Simulation summary

Q: What does HSE06 give for Ca5Pb4Al (P4/mmm) (at 0.5 GPa)?
A: The density of states within about 0.2 eV of the Fermi level is 0.323 states/eV per atom.

Q: What does TM give for MoFe5 (P-62m) (remark: doubtful)?
A: The formation energy is 0.17 eV per atom.

Q: What does PBEsol+SOC give for CeCoAs2 (cerium cobalt arsenide) (P4/nmm) (remark: doubtful: the average over energy may be far from the value at the Fermi level itself, and can even change the other way)?
A: The density of states within about 0.2 eV of the Fermi level is 1.167 states/eV per atom.

In the lab, unstrained SnBr2 (Pnma) shows a band gap of 3.5 eV (single crystal, 300 K, optical absorption).
Task: estimate the evGW@r2SCAN result for SnBr2 (tin bromide) (Pnma) (under uniaxial strain of +1.5% in the [001] direction).
Answer: calculated smallest direct gap 3.823 eV

Task: estimate the r2SCAN result for Fe2IrAl3 (P4/mmm).
Answer: calculated band gap 0.00 eV

Task: estimate the PET-OMAD-S (machine-learned potential) result for Cd3Be2Se4Te (Imm2).
Answer: volume 23.9 Å³ per atom

Q: What does PBEsol give for intermetallic MnCoPt2Ni2 (P2/m)?
A: The magnetic moment is 1.11 μB per atom.

Task: estimate the PBEsol result for intermetallic Ir2PtMn (Pmmm) (in the unit cell of Co2PtMn).
Answer: mean distance to the nearest neighbour 2.482 Å and mean distance from the Ir site to its 12 nearest neighbours 2.546 Å